γ-MgH2: theory against experiment

Bulk modulus
- calculated, vdW-DF-C09: 48.45 GPa
- calculated, r²SCAN+rVV10: 52 GPa
- calculated, PBEsol: 48.98 GPa
- calculated, r2SCAN: 51 GPa
- calculated, PET-OMat-S (machine-learned potential): 46.8 GPa
- experiment: 44 GPa (295 K)